- In5 Sb3 Sn1 Te1 in #1: Boltzmann equation in r2SCAN+rVV10 (remark: without scattering by electrons) ratio of largest to smallest principal lattice thermal conductivity at 300 K from the phonon Boltzmann equation at the r²SCAN level 1.04, 300 K lattice thermal conductivity (LTC) in the lowest-κ direction from r2SCAN Boltzmann transport calculations 5.55 W m-1 K-1, r2SCAN BTE lattice thermal conductivity at 300 K, averaged over x, y and z 5.67 W m-1 K-1, orientationally averaged lattice contribution to the thermal conductivity for a crystallite size of 20 nm at 300 K (vdW-corrected r2SCAN) 1.37 W m-1 K-1
- Y2Ge3 in Immm: r²SCAN energy width of the hyperbolic regime 0.00 eV, chroma C* 1, L* 79, a* -1, b* 0.0, lowest principal plasma energy 3.13 eV
- AgNiCo3O8 in C2/m: r2SCAN+U E_form -0.84 eV/atom
- Cu2CdSiS4 in Pmn21: the study of doping limits (r2SCAN, against HSE06's band edges) VBM-referenced Fermi energy at the hole-doping limit 0.13 eV, CBM energy minus n-type Fermi-level pinning energy 0.96 eV
- Ag4 O4 Si1 in #86: phonons at Γ and the response to a field (r2SCAN) total (electronic + ionic) dielectric constant passed to AMSET 8.9, effective energy of the polar optical phonons 29 meV
- Mg1 S3 Y2 in #164: r²SCAN shear modulus of elasticity 48 GPa, Young modulus 122 GPa
- As2 Cs2 Sn1 in #72: r2SCANh (remark: without LO-TO splitting) ω_max(Γ) 232 cm⁻¹
- chalcopyrite MgSiP2, start: r²SCAN: G0W0 from r2SCAN smallest direct quasiparticle gap from G0W0 on top of r2SCAN 2.29 eV, r2SCAN-based G0W0 direct–fundamental gap difference 0.00 eV; vs experimental value: band gap 2.2 eV
- Ba3 P4 in #43: r2SCAN+rVV10 average volume per atom 29.8 Å3/atom; vs experimental value: volume 29.74 Å³/atom (diffraction)
- C3 Ti1 V2 in #164, spin-orbit: if heavy: phonons alone in r2SCAN, at 300 K phonon-limited electrical resistivity at 300 K 48.96 μΩ·cm, electronic mean free path ℓ at T = 300 K from r²SCAN, with any spin–orbit coupling correction included 2.9 nm
- P2 Se6 Sr2 in #14: perturbation theory (r2SCAN) ε_inf specified in the AMSET settings 5.8
- cubic perovskite SrCrO3 in #221: r²SCAN maximum local magnetic moment 1.59 μ_B, spontaneous magnetization 0.00 T, Fermi-level spin polarization magnitude 0.00 %, ferromagnetic stabilization energy relative to the lowest competing magnetic order -78 meV per magnetic atom; vs experimental value: SrCrO3 (tetragonal perovskite, P4/mmm): ordered moment 0.8 μB (for Cr, minority tetragonal phase)